TiSi (Cmmm), -0.5% biaxial strain in the (010) plane by GGA-PBEsol (remark: without LO-TO splitting) => highest-frequency Γ mode without LO–TO splitting 370 cm⁻¹
layered lithium cobaltate (R-3m) by GGA-PBEsol (remark: without LO-TO splitting) => highest-frequency Γ mode without LO–TO splitting 587 cm⁻¹; vs experiment: highest zone-centre phonon 595 cm⁻¹ (rhombohedral layered, Raman spectroscopy)